- Al₁₂Sb₃PAs₈ in Cm, #8, (001) biaxial strain, ε = +1.5%: DFT (PBEsol) calculated Eg 1.1 eV
- h-ScN in P6₃/mmc, #194: HSE06 hybrid DFT calculated Eg 1.5 eV [lab value: ScN (Fm-3m): band gap = 0.9 eV]
- GaInSbCl in P3m1, #156: vdW-DF-C09 calculated Eg 0.0 eV
- Ga2AlN3 in I-4m2: DFT (PBE) calculated Eg 2.5 eV [lab value: Ga2AlN3 (alloy, P63mc): band gap = 4.09 eV (film, photoluminescence peak)]